Simulation summary

## monoclinic ordered Ge0.25Si0.75 (space group #10)
PET-OMAD-S (machine-learned potential) results
isotropic shear modulus μ (Hill approximation): 47.80 GPa
isotropic Young's modulus in the Voigt–Reuss–Hill (VRH) scheme: 120.1 GPa
Poisson's ratio (Voigt–Reuss–Hill average): 0.257
empirically estimated Vickers hardness: 7.217 GPa
v_L (polycrystal): 6.798 km/s
polycrystalline shear wave velocity: 3.889 km/s

## trigonal WReSSe3 (space group #156)
PET-OMat-S (machine-learned potential) results
remark: doubtful: it includes the strain energy of another functional's geometry
ΔE_f: -0.3 eV atom⁻¹

## rock-salt NaCl
HSE06+D3(BJ) results
calculated minimum direct energy gap: 6.384 eV
measured: band gap = 8.97 eV

## tetragonal RhRuAl2 (space group #123)
PET-OMat-S (machine-learned potential) results
bulk modulus B_0: 195 GPa

## rutile-type SiO2
HSEsol results
calculated E_gap: 7.5 eV
measured: optical gap = 8.75 eV (single crystal, 290 K, optical absorption threshold)

## xanthoconite (Ag3AsS3), under uniaxial strain of -3% in the [001] direction
PBE+D3 results
effective mass of electrons: 1.06 m0

## trigonal Ni2PCl (space group #156)
PBEsol results
density: 5.187 g/cm3
nearest-neighbor distance averaged over all atoms: 2.147 Å
length of lattice vector a: 3.104 Å
unit-cell parameter c: 7.050 Å
average of the 4 shortest interatomic distances from the Ni site: 2.231 Å

## wurtzite InSb (space group P63mc), -1% biaxial strain in the (11-20) plane
PBE results
volume: 36 A^3/atom
measured: unstrained InSb (F-43m): volume = 33.98 Å³/atom (diffraction)

## MnFeNi2 (space group P4/mmm), -3% biaxial strain in the (001) plane, other dimensions held
PBEsol results
remark: doubtful
energy relative to the unstrained structure: 29.80 meV/atom

## monoclinic LaLuTa2O8 (space group #3), with the lattice vectors of YLuTa2O8
r2SCAN results
remark: doubtful
hole eff. mass (directional harmonic avg.): 2.067 m0

## orthorhombic ordered Ge0.5Si0.5O2 (space group #30)
HSE06@PBE results
calculated minimum direct energy gap: 5.316 eV

## monoclinic Ti3SnO8 (space group #12), (001) biaxial strain, ε = +2.4%
rigid-ion Morse (force field) results
energy relative to the unstrained structure: 14.30 meV/atom
mean in-plane stress σ_∥ (positive = tensile): 8.563 GPa

## monoclinic PtAgCu4 (space group #6), +1% biaxial strain parallel to (001), zero out-of-plane strain
PBEsol results
average DOS within approximately ±0.2 eV of the Fermi level: 0.293 states/eV per atom
energy relative to the unstrained structure: 2.810 meV/atom
mean in-plane stress σ_∥ (positive = tensile): 3.798 GPa

## hexagonal Pt2Si3 (space group #194), -2.25% biaxial strain parallel to (0001), zero out-of-plane strain
LAK results
average DOS within approximately ±0.2 eV of the Fermi level: 0.235 states/eV per atom

## t-HfO2, -3% biaxial strain parallel to (001), zero out-of-plane strain
HSE06@PBE results
calculated E_gap: 6.3 eV
measured: HfO2 (phase not stated): band gap = 6.0 eV (gate dielectric)

## tetragonal WMoCuAl5 (space group #123)
SevenNet-l3i5 (machine-learned potential) results
c11: 181.5 GPa
c12: 186.9 GPa
c13: 129.4 GPa
c33: 251.1 GPa
c44: 60.40 GPa

## orthorhombic BiSbSe3 (space group #71)
PET-OMAD-S (machine-learned potential) results
volume: 26 A^3/atom

## hexagonal Ta4VN5 (space group #187), (0001) biaxial strain, ε = -0.8%
MACE-MPA-0 (machine-learned potential) results
volume: 10 A^3/atom

## trigonal B2NP (space group #156), (11-20) biaxial strain, ε = -1%
PBE results
remark: without LO-TO splitting
highest-frequency Γ mode without LO–TO splitting: 981 cm^-1

## orthorhombic FePtPdNi (space group #47)
PBE results
largest Pd–ligand distance in the first coordination shell: 2.727 Å

## MnNi3Al2 (space group P4/mmm)
PET-OMat-S (machine-learned potential) results
remark: without LO-TO splitting
highest-frequency Γ mode without LO–TO splitting: 341 cm^-1

## hexagonal WP (space group #194)
PBE results
ΔE_f: -0.3 eV atom⁻¹

## In2Al5As7 (space group I-4m2), -3% biaxial strain in the (110) plane
PET-MAD-S 1.6 (machine-learned potential) results
energy relative to the unstrained structure: 14.10 meV/atom
mean in-plane stress σ_∥ (positive = tensile): -3.163 GPa

## Cd5Zn3S7Se (space group R3m)
PBE results
density: 4.542 g/cm3
nearest-neighbor distance averaged over all atoms: 2.462 Å
length of lattice vector a: 4.084 Å
unit-cell parameter c: 80.61 Å
average of the 4 shortest interatomic distances from the Zn site: 2.439 Å

## tetragonal MgPbS2 (space group #123)
PBEsol results
ΔE_f: -0.9 eV atom⁻¹

## HfZrO4, sheet
GLLB-SC results
calculated minimum direct energy gap: 7.845 eV

## monoclinic ordered GeS0.25Se0.75 (space group #6), +3.6% biaxial strain parallel to (001), zero out-of-plane strain
rSCAN results
calculated minimum direct energy gap: 1.292 eV

## AgAuCuIn (space group P3m1)
AM05 results
average DOS within approximately ±0.2 eV of the Fermi level: 0.224 states/eV per atom

## rhombohedral HfTi6C7 (space group #166)
PET-OMat-S (machine-learned potential) results
remark: without LO-TO splitting
highest-frequency Γ mode without LO–TO splitting: 705 cm^-1

## tetragonal ordered MgZr0.5Ti0.5O3 (space group #107)
r2SCAN results
volume: 13 A^3/atom

## orthorhombic CaCo2O4 (space group #63), (001) biaxial strain, ε = -0.75%
LDA results
volume: 9 A^3/atom

## LiFeF4 (space group I41/amd), at 7.5 GPa
PBE results
remark: not the ground state
volume: 11 A^3/atom